First-principles data

formula; symmetry; case; method; result; observed
stannite Cu₂HgSnS₄; -; -; hybrid DFT (HSE06); "calculated minimum direct energy gap 0.80 eV; calculated energy gap including spin-orbit interaction 0.79 eV; crystallographic density Dx 5.52 g/cm3; E_hull (compound itself excluded from the hull) -20 meV atom⁻¹"; band gap = 0.9 eV (powder, diffuse reflectance), density = 5.66 g/cm³ (tetragonal, calculated from X-ray cell)
Sr2OCl2; Ibam; -; r2SCAN+rVV10; calculated E_gap 4.00 eV; -
BiSb2Se2; C2/m; no spin; r2SCAN+D4; "crystallographic density Dx 6.74 g/cm3; density of states at the Fermi energy 0.008 per eV per atom"; -
Ti10O13; C2/m; -; DFT (PBEsol); mean atomic volume 9.8 Å³ per atom; -